Compound; Space group; System; Method; Remark; Highest phonon wavenumber at q = 0 (without LO–TO splitting) [cm⁻¹]; experiment
InBiO4; P2/c; biaxial ε∥ = +3%, (001) plane; DFT-r2SCAN; without LO-TO splitting; 633; -
BaCa2SeO6; R-3; -; PBE0; without LO-TO splitting; 716; -
YScCTe; P63mc; -; DFT-HSE06; without LO-TO splitting; 508; -
CdInAsS; R3m; -; DFT-PBEsol; without LO-TO splitting; 270; -
V10InGa; C2/m; +2% biaxial (100) strain at constant perpendicular cell length; PET-OMAD-S (machine-learned potential); without LO-TO splitting; 308; -
Sc2In3AlN6; Cmmm; -; DFT-PBEsol; without LO-TO splitting; 593; -
CuInS2; R3m; -; PET-OMAD-S (machine-learned potential); without LO-TO splitting; 335; CuInS2 (I-42d): highest zone-centre phonon 328 cm⁻¹ (infrared spectroscopy)
Li2TlPBr6; R-3; -; GAM; without LO-TO splitting; 286; -
Mg5CdTe6; P31m; -; DFT-r2SCAN; without LO-TO splitting; 262; -
IrPtNiSi3; R3m; -; DFT-r2SCAN; without LO-TO splitting; 423; -
ZnS; R3m; +3% biaxial strain in the (0001) plane; DFT-r2SCAN; without LO-TO splitting; 332; unstrained ZnS (F-43m): highest zone-centre phonon 276.9 cm⁻¹ (inelastic neutron scattering at room temperature)
AlGaS2; Cm; -; rVV10; without LO-TO splitting; 452; -
Na2CuAs; Cmcm; +2% uniaxial strain along [001], other dimensions held; DFT-PBEsol; without LO-TO splitting; 292; -
MgHg3Te4; P3m1; -; PET-OMat-S (machine-learned potential); without LO-TO splitting; 239; -
Ni3CuN; Pm-3m; -; DFT-HSE06; without LO-TO splitting; 405; -
Fe2NiPd; Cmmm; same cell size and shape as Fe2PtPd; DFT-PBEsol; without LO-TO splitting; 246; -